Computed values

Compound  Space group  Theory  Remark  Highest zone-center phonon [cm-1]  measured
Nd₅Ge₃C  P6₃/mcm, No. 193  r2SCAN  has imaginary modes; without LO-TO splitting  505  -
In₂S₃  P6₁, No. 169  r2SCAN+rVV10  without LO-TO splitting  350  In2S3 (tetragonal defect spinel, I41/amd): highest zone-centre phonon = 367 cm⁻¹ (Raman scattering)